r²SCAN+rVV10 run on InZnLi2 (No. 216) finished: formation energy = -0.31 eV/atom
r2SCAN run on ScZn2KS4 (No. 164) finished: formation energy = -1.49 eV/atom
r2SCAN run on Lu3Si3C2H (No. 189) finished: computed E_gap = 0.00 eV
r²SCAN+rVV10 run on BeK2Se2 (No. 72) finished: magnetic moment = 0.00 μB per atom
the Bethe-Salpeter equation (on r²SCAN's bands) run on Cs2NO2Cl (No. 26) finished: lowest singlet exciton binding energy from the Bethe–Salpeter equation = 3.821 eV, S1–T1 exciton energy gap = 1091.7 meV
r²SCAN+rVV10 run on CsBiSe2 (R-3m) finished: formation energy = -0.92 eV/atom
r2SCAN run on LiZnSi (P63/mmc) finished: magnetic moment = 0.00 μB per atom
optB86b-vdW run on SrSnP (P4/nmm) finished: computed E_gap = 0.00 eV; vs experimental value: band gap = 0 eV (a metal, no gap)
HSE06 run on PbClF (No. 189) finished: electronic part of the relative permittivity (εel) = 4.32, frequency of the lowest-lying optical mode = -83 cm-1, frequency of the highest phonon mode = 257 cm-1
HSE06 run on Ca4GeS5 (No. 44) finished: computed minimum vertical gap between the valence and conduction bands = 1.67 eV, volumetric mass density = 2.87 g/cm³
r²SCAN+D4 run on Li3O2H2I (No. 59) finished: exfoliation energy normalised by in-plane area = 22.4 meV/Å^2
r²SCAN, for the best-conducting or the mean polarisation run on Rh2YLu (No. 225), wavelength: 633, thickness: 10 (remark: above a zero of ε1 at 2.55 eV that is too damped to count) finished: energy of the lowest-lying plasmon mode for the most conducting or the mean polarization = 10.99 eV